PBEsol run on Zr₂SrBaO₆ (R3m) finished: energy of formation = -3.4 eV/atom
PBEsol run on FeCo(010) surface (Cmmm), slab thickness = 8.0 Å finished: surface energy = 2.6 J/m2
PBEsol run on YGe2TaO8 (I-4) finished: bulk modulus = 214 GPa
r²SCAN run on wurtzite magnesium oxide (P6₃mc) finished: volume = 12 Å³/atom; vs experiment: MgO (Fm-3m): volume 9.34 Å³/atom (296 K, diffraction)
GFN1-xTB (tight binding) run on ordered InP₀.₂As₀.₈ (Cm) finished: bulk modulus = 55 GPa
r²SCAN run on TaAsP (C2/m), (100) surface, 12.0 Å film finished: mean distance to the nearest neighbour = 2.547 Å, distance between the film's outermost nuclei = 10.61 Å, shortest distance between two atoms = 2.401 Å
LDA run on rocksalt tin arsenide (Fm-3m), neutral antisite arsenic on the tin sublattice, 32-site supercell, μ_As at the As-rich limit (remark: doubtful: it includes the strain energy of another functional's geometry) finished: defect formation energy = 0.4 eV
PET-OMAD-S (machine-learned potential) run on TlNi₂Li (P6₃/mmc), silver substitutional on lithium, 1 in every 6 substituted finished: substitution energy = 0.8 eV